Zr3In (space group Pm-3n) by PET-OMAD-S (machine-learned potential) => V/N 21.6 Å3/atom; vs expt.: Zr3In (Pm-3m): volume 22.18 Å³/atom (diffraction)